PET-OMAD-S (machine-learned potential) run on SrCd2Ge2 in I4/mmm finished: shear modulus (Hill average) = 17.36 GPa, Young's modulus (Hill average) = 46.63 GPa, elastic constant C11 = 83.17 GPa, elastic constant C12 = 22.68 GPa, elastic constant C13 = 41.68 GPa, elastic constant C33 = 68.02 GPa
PET-OMAD-S (machine-learned potential) run on zincblende aluminium antimonide finished: shear modulus (Hill average) = 29.35 GPa, Young's modulus (Hill average) = 73.01 GPa, elastic constant C11 = 74.40 GPa, elastic constant C12 = 34.00 GPa, elastic constant C44 = 37.71 GPa, highest zone-centre vibration of the computed cell = 339.9 cm⁻¹ [experiment: shear modulus = 31.9 GPa, Young's modulus = 83 GPa (polycrystal, 298 K), C11 = 87.7 GPa, C12 = 44.3 GPa (300 K), C44 = 40.76 GPa]
DFT-PBEsol run on tantalum monophosphide in I4_1md finished: shear modulus (Hill average) = 121.8 GPa, Young's modulus (Hill average) = 308.5 GPa, elastic constant C11 = 370.4 GPa, elastic constant C12 = 184.0 GPa, elastic constant C13 = 146.8 GPa, elastic constant C33 = 302.6 GPa
DFT-PBEsol run on ScAlN2 in R-3m, -0.8% isotropic strain within the (0001) plane finished: shear modulus (Hill average) = 171.8 GPa, Young's modulus (Hill average) = 418.0 GPa, elastic constant C11 = 502.9 GPa, elastic constant C12 = 136.7 GPa, elastic constant C13 = 100.5 GPa
PET-OMat-S (machine-learned potential) run on Hf2TiCN2 in P-3m1 finished: shear modulus (Hill average) = 163.6 GPa, Young's modulus (Hill average) = 401.7 GPa, elastic constant C11 = 458.5 GPa, elastic constant C12 = 137.2 GPa, elastic constant C13 = 142.3 GPa, elastic constant C33 = 449.3 GPa
PET-OMAD-S (machine-learned potential) run on half-Heusler TiNiSb finished: shear modulus (Hill average) = 44.97 GPa, Young's modulus (Hill average) = 120.6 GPa, elastic constant C11 = 189.5 GPa, elastic constant C12 = 95.21 GPa, elastic constant C44 = 43.58 GPa, Poisson's ratio (Hill average) = 0.341
PET-OMAD-S (machine-learned potential) run on ScPt2 in Fd-3m finished: shear modulus (Hill average) = 88.46 GPa, Young's modulus (Hill average) = 229.3 GPa, elastic constant C11 = 270.5 GPa, elastic constant C12 = 145.7 GPa, elastic constant C44 = 111.8 GPa, Poisson's ratio (Hill average) = 0.296
DFT-PBEsol run on Zr3ScN4 in Pm-3m finished: shear modulus (Hill average) = 166.5 GPa, Young's modulus (Hill average) = 411.2 GPa, highest zone-centre vibration of the computed cell = 509.5 cm⁻¹, energy of mixing from ZrN and ScN in the Fm-3m structure = -31.22 meV/atom, Poisson's ratio (Hill average) = 0.235, longitudinal speed of sound in a polycrystal = 8.481 km/s
DFT-PBEsol run on TiWTaAl in F-43m finished: shear modulus (Hill average) = 58.31 GPa, Young's modulus (Hill average) = 158.6 GPa, elastic constant C11 = 228.4 GPa, elastic constant C12 = 169.3 GPa, elastic constant C44 = 91.65 GPa, Poisson's ratio (Hill average) = 0.360
EAM (force field) run on D022 titanium trialuminide (remark: doubtful: it relaxed to a cell whose proportions differ from the given one's by over 8%) finished: shear modulus (Hill average) = 20.40 GPa, Young's modulus (Hill average) = 53.69 GPa, elastic constant C11 = 71.79 GPa, elastic constant C12 = 44.25 GPa, elastic constant C13 = 37.27 GPa, elastic constant C33 = 60.49 GPa [experiment: shear modulus = 93 GPa (tI8, polycrystal, average of single-crystal constants), Young's modulus = 217 GPa, C11 = 217.7 GPa (tetragonal, single crystal), C12 = 57.7 GPa (tetragonal, single crystal), C13 = 45.5 GPa (tetragonal, single crystal), C33 = 217.5 GPa (tetragonal, single crystal)]
DFT-PBEsol run on 3R-copper(I) aluminate finished: shear modulus (Hill average) = 82.58 GPa, Young's modulus (Hill average) = 215.2 GPa, elastic constant C11 = 301.6 GPa, elastic constant C12 = 77.06 GPa, elastic constant C13 = 94.54 GPa, elastic constant C33 = 580.8 GPa
DFT-r2SCAN run on MoAl3 in Pm-3m (remark: doubtful: the cell is unstable against strain in DFT) finished: shear modulus (Hill average) = 67.24 GPa, Young's modulus (Hill average) = 172.9 GPa, elastic constant C11 = 181.0 GPa, elastic constant C12 = 110.9 GPa, elastic constant C44 = 103.8 GPa, Poisson's ratio (Hill average) = 0.285
DFT-PBEsol run on ScGaN2 in Cm finished: shear modulus (Hill average) = 62.11 GPa, Young's modulus (Hill average) = 164.3 GPa, highest zone-centre vibration of the computed cell = 695.6 cm⁻¹, Poisson's ratio (Hill average) = 0.323, longitudinal speed of sound in a polycrystal = 7.044 km/s, transverse speed of sound in a polycrystal = 3.601 km/s
DFT-PBEsol run on SrGaGeH in P3m1 finished: shear modulus (Hill average) = 42.61 GPa, Young's modulus (Hill average) = 100.5 GPa, elastic constant C11 = 141.9 GPa, elastic constant C12 = 33.08 GPa, elastic constant C13 = 22.49 GPa
DFT-PBEsol run on Na4I3Br in Pm-3m finished: shear modulus (Hill average) = 9.59 GPa, Young's modulus (Hill average) = 24.39 GPa, highest zone-centre vibration of the computed cell = 145.4 cm⁻¹, energy of mixing from NaI and NaBr in the Fm-3m structure = 14.58 meV/atom, Poisson's ratio (Hill average) = 0.272, longitudinal speed of sound in a polycrystal = 2.893 km/s
DFT-PBEsol run on In3P2Sb in I-4m2 finished: shear modulus (Hill average) = 26.45 GPa, Young's modulus (Hill average) = 68.66 GPa, elastic constant C11 = 97.95 GPa, elastic constant C12 = 27.94 GPa, elastic constant C13 = 44.58 GPa, elastic constant C33 = 79.49 GPa